First-principles data

When W$_3$MoS$_4$Te$_4$ (P3m1, No. 156) is calculated with PET-OMAD-S+D3(BJ) (machine-learned potential) (remark: without LO-TO splitting), the highest zone-center phonon frequency is 418 cm-1.
We ran MACE-MPA-0 (machine-learned potential) on zirconium nitride (P$\bar{6}$2m, No. 189) and found that its formation energy is -1.41 eV/atom. In experiments on ZrN (Fm-3m), the formation enthalpy is -365.5 kJ/mol (298 K).
When Sc2TiSe4 (Cmmm) (on the lattice of Sc2HfSe4) is calculated with r²SCAN, the net magnetic moment is 0.20 μB/atom.
We ran GGA-PBEsol on VW$_2$B$_2$ (P4/mbm, No. 127) and found that its bulk modulus is 335 GPa.
When TiNbWAl (I4/mmm) is calculated with RPA@r2SCAN, the formation energy is -0.21 eV/atom.
We ran vdW-DF-C09 on LiCd2Ti6C3 (Cm) (remark: doubtful: it includes the strain energy of another functional's geometry) and found that its energy of mixing from LiTi2C and CdTi2C in the R3m structure is -19.40 meV/atom.
We ran HSEsol on NbHfTaC3 (Imm2) and found that its computed band gap is 0.00 eV.
When BaMgAu$_2$Zn (I$\bar{4}$m2, No. 119) is calculated with MACE-MPA-0 (machine-learned potential), the bulk modulus is 46 GPa.
When MnGaGe (P4/nmm, No. 129) is calculated with vdW-DF, the net magnetic moment is 0.80 μB/atom. Experimentally, MnGaGe (P4/nmm) has a net moment of 0.553 μB/atom (at 4.2 K, from the saturation magnetisation).
We ran PET-OMat-S (machine-learned potential) on Na$_2$SnH$_6$ (Fm$\bar{3}$m, No. 225) and found that its formation energy is 0.12 eV/atom.
We ran GGA-PBEsol on ilmenite cadmium metastannate (R$\bar{3}$, No. 148) (-2.4% biaxial strain in the (10-10) plane) (remark: doubtful) and found that its static dielectric constant is 12.2.
When ZnHg$_3$SeTe$_3$ (R3m, No. 160) is calculated with GGA-PBEsol, the bulk modulus is 45 GPa.
When MoGeO$_2$ (R$\bar{3}$m, No. 166) (-3% uniaxial strain along [11-20]) is calculated with HSE (remark: without LO-TO splitting), the highest zone-center phonon frequency is 596 cm-1.
We ran r²SCAN on AgScS$_2$ (I$\bar{4}$2d, No. 122) and found that its highest zone-centre vibration of the computed cell is 351.6 cm⁻¹.
When La$_2$TaNbSe$_8$ (C2, No. 5) is calculated with rev-vdW-DF2 (remark: doubtful: it includes the strain energy of another functional's geometry), the formation energy is -1.18 eV/atom.
We ran r2SCAN+SOC on TiTa2C2 (Immm) (on the lattice of HfTa2C2) and found that its density of states within about 0.2 eV of the Fermi level is 0.354 states/eV per atom.
We ran HSE on Ca$_2$SeS$_2$ (C2/m, No. 12) and found that its computed smallest direct gap is 1.846 eV.
We ran rMS-RPBEl on TiRuAl$_6$ (P4/mmm, No. 123) and found that its density of states within about 0.2 eV of the Fermi level is 0.399 states/eV per atom.
When ordered GaTe0.25Se0.25S0.5 (Cm, No. 8) (biaxially strained by +2% in the (100) plane) is calculated with r2SCAN+rVV10, the computed smallest direct gap is 0.855 eV.
We ran GGA-PBEsol on HgMgZnS$_3$ (Cm, No. 8) and found that its mean electron effective mass is 0.13 m_e.
When Mn3Pb (P63/mmc) is calculated with PET-OMat-S (machine-learned potential) (remark: without LO-TO splitting), the highest zone-center phonon frequency is 391 cm-1.
We ran M06-SX on MgZnSn2As4 (Pc) and found that its computed smallest direct gap is 1.165 eV.
We ran r2SCAN+D4 on Bi$_3$AlS$_6$ (R3m, No. 160) and found that its hole mass (harmonic mean over directions) is 0.784 m_e.
When Pt2Cd3 (P-3m1) is calculated with r2SCAN+rVV10, the volume is 19.5 Å³/atom.
When IrRhPt10 (I4/mmm) (-1.5% biaxial strain in the (001) plane) is calculated with GGA-PBEsol, the lowest optical phonon at the zone centre (negative if imaginary) is 49.13 cm⁻¹.
We ran rVV10 on LuY4 (I4/m) (on the lattice of LaY4) and found that its density of states within about 0.2 eV of the Fermi level is 1.789 states/eV per atom.
When ZnCd$_2$Se$_3$ (I2$_1$2$_1$2$_1$, No. 24) is calculated with rSCAN (remark: doubtful: it includes the strain energy of another functional's geometry), the energy of mixing from ZnSe and CdSe in the P6222 structure is 11.93 meV/atom.
We ran HSE on Rh3In (Pm-3m) (remark: without LO-TO splitting) and found that its highest zone-center phonon frequency is 226 cm-1.
We ran mBEEF on PdNiAuSn (I$\bar{4}$m2, No. 119) and found that its density of states within about 0.2 eV of the Fermi level is 0.525 states/eV per atom and its mean Fermi velocity is 6.604 10⁵ m/s.
When TaRh$_2$ (Cmmm, No. 65) is calculated with r2SCAN-L, the volume is 15.2 Å³/atom.
We ran r2SCAN+D3(BJ) on Bi2GaO4F (C2/m) and found that its static dielectric constant is 62.2.
When CuAl$_2$SbSe$_2$ (I$\bar{4}$m2, No. 119) (on the lattice of CuAl2AsSe2) is calculated with M05-2X, the computed smallest direct gap is 3.684 eV.